- Ag3P11 in Cm: GGA-PBE total magnetic moment per atom 0.00 μB/atom
- ZnCoO2 (zinc cobalt oxide) in Pmc2_1: r²SCAN+U cell volume per atom 11.9 Å^3/atom
- LiCuS (lithium copper sulfide) in P6_3mc: r2SCAN meta-GGA E_f -0.81 eV per atom
- NiSi (nickel monosilicide) in Pmmn: r²SCAN+rVV10 cell volume per atom 11.2 Å^3/atom [measured: NiSi (Pnma): volume = 12.10 Å³/atom (diffraction)]
- NaMoO2 in R-3m: r2SCAN meta-GGA total magnetic moment per atom 0.00 μB/atom
- LuGeTaO6 in P312: HSE06 hybrid DFT total magnetic moment per atom 0.00 μB/atom
- Ba2YNiO6 (barium yttrium nickel oxide) in Fm-3m: r²SCAN+U total magnetic moment per atom 0.10 μB/atom
- BiNi3O6 (bismuth nickel oxide) in C2/m: HSE06 hybrid DFT calculated Eg (direct) 0.46 eV
- LiCaP7 in P212121: r²SCANh E_f -0.46 eV per atom
- Tm4N2S3 in C2/m: HSE06 hybrid DFT (remark: 4f levels left out) calculated bandgap energy 2.34 eV
- CaNi4Si2 (calcium nickel silicide) in P4_2/mnm: r2SCAN meta-GGA G 73.7 GPa, Young modulus 190 GPa
- VMoC2 (vanadium molybdenum carbide) in P6_3/mmc: GGA-PBE density 7.35 g/cm³, formation energy with respect to competing phases 106 meV per atom, cohesive energy (E_coh) 7.07 eV per atom, electronic DOS g(EF) 0.53 per eV per atom
- Ge2VO6 in P4_2/mnm: r²SCAN+U density 5.69 g/cm³, formation energy with respect to competing phases -6 meV per atom
- CaPdF4 (calcium palladium fluoride) in I4/mcm, no spin: r²SCAN+rVV10 bulk modulus K 91 GPa
- Ca2PdGe3 (calcium palladium germanide) in P6/mmm: GGA-PBE density 5.00 g/cm³, formation energy with respect to competing phases -35 meV per atom, cohesive energy (E_coh) 3.80 eV per atom, electronic DOS g(EF) 0.24 per eV per atom
- alpha-Sr2VO4, transition: Néel: r²SCAN linear response Curie-Weiss temperature from linear response -234 K, magnon bandwidth from linear-response theory 148 meV, spin-wave velocity vsw from linear-response theory 62.4 km/s [measured: Curie-Weiss temperature = 47 K (tetragonal, polycrystal, Curie-Weiss fit above 100 K, SQUID magnetometry)]